Calculated properties

AsCrK (P4/nmm) | PBEsol | calculated band gap: 0.0 eV
BaCaHfO₆Ti (I4̄) | HSE06 | calculated lowest direct band-gap energy E_dir: 4.379 eV
AsPSnZn (I2₁2₁2₁), -1.5% strain applied along the [001] axis | PBEsol | strain energy per atom: 1.151 meV atom⁻¹ | σ (uniaxial, tension positive): -0.981 GPa
AlO₃Sc (C2/m) | PBEsol (remark: doubtful: it includes the strain energy of another functional's geometry) | formation energy per atom: -3.3 eV per atom
Cu₁₂SbSn₃ (Pmm2) | PBEsol | density: 9.239 g/cm^3 | mean nearest-neighbour (NN) spacing: 2.599 Å | a: 4.256 Å | b-axis lattice constant: 5.413 Å | cell parameter along the c axis: 9.676 Å | mean distance d_avg of the 12 nearest atoms from the Cu site: 2.697 Å
Br₆Rb₂Te (Fm3̄m), lattice fixed to that of Rb₂TeCl₆ | PBE | ε(0): 9
GeNi₂ZnZr₂ (Amm2) | PBEsol | total magnetic moment per atom: 0.0 μB/atom
Ba2NiWO6 (Fm-3m) | MACE-MPA-0 (machine-learned potential) | V/N: 14 A^3/atom; vs experiment: volume 13.11 Å³/atom (diffraction)